DFT results

ScNiGa2 (Cmcm)
functional: r2SCAN meta-GGA
volume per atom: 15.3 Å³ per atom
expt.: volume 15.59 Å³/atom (diffraction)